| Formula | Space group | Method | Calculated VBM–CBM gap [eV] | observed |
|---|---|---|---|---|
| lanthanum niobate | I4<sub>1</sub>/amd | evGW0 | 6.82 | LaNbO4 (monoclinic fergusonite, C2/c): band gap 4.35 eV (powder, UV-vis diffuse reflectance) |
| PaPdGa<sub>4</sub>Sn | Pmm2 | r²SCAN | 0.00 | - |
| ZnB6N6 | Cm | HSE | 2.40 | - |
| Cu3AsO4 | I-42m | HSE06+D3 | 0.56 | - |
| Hg<sub>2</sub>Mo<sub>3</sub>I<sub>8</sub> | P-1 | HSE | 2.34 | - |
| TiSi<sub>3</sub>O<sub>8</sub> | P2 | HSE | 6.09 | - |
| chalcopyrite zinc silicon arsenide | - | HSE | 1.79 | band gap 1.7 eV (chalcopyrite, 300 K, direct) |
| Bi<sub>2</sub>OF<sub>4</sub> | C2/c | HSE | 5.72 | - |
| x-C2S | - | HSE | 6.13 | - |
| TlGaO<sub>2</sub> | R-3m | r²SCAN | 0.13 | - |
| monoclinic As2Se3 | P21/c | HSE | 1.98 | band gap 1.85 eV |
| ZrSn<sub>2</sub> | Fddd | HSE | 0.00 | - |
| Ti<sub>13</sub>W<sub>2</sub>O<sub>32</sub> | C2 | r2SCAN+rVV10 | 2.86 | - |
| NaCl-type scandium monoxide | - | r2SCAN+rVV10 | 0.00 | - |
| PdHf<sub>11</sub>N<sub>16</sub> | P2 | r2SCANh | 0.77 | - |
| Al<sub>2</sub>TeSe<sub>2</sub> | Cc | HSE | 1.89 | - |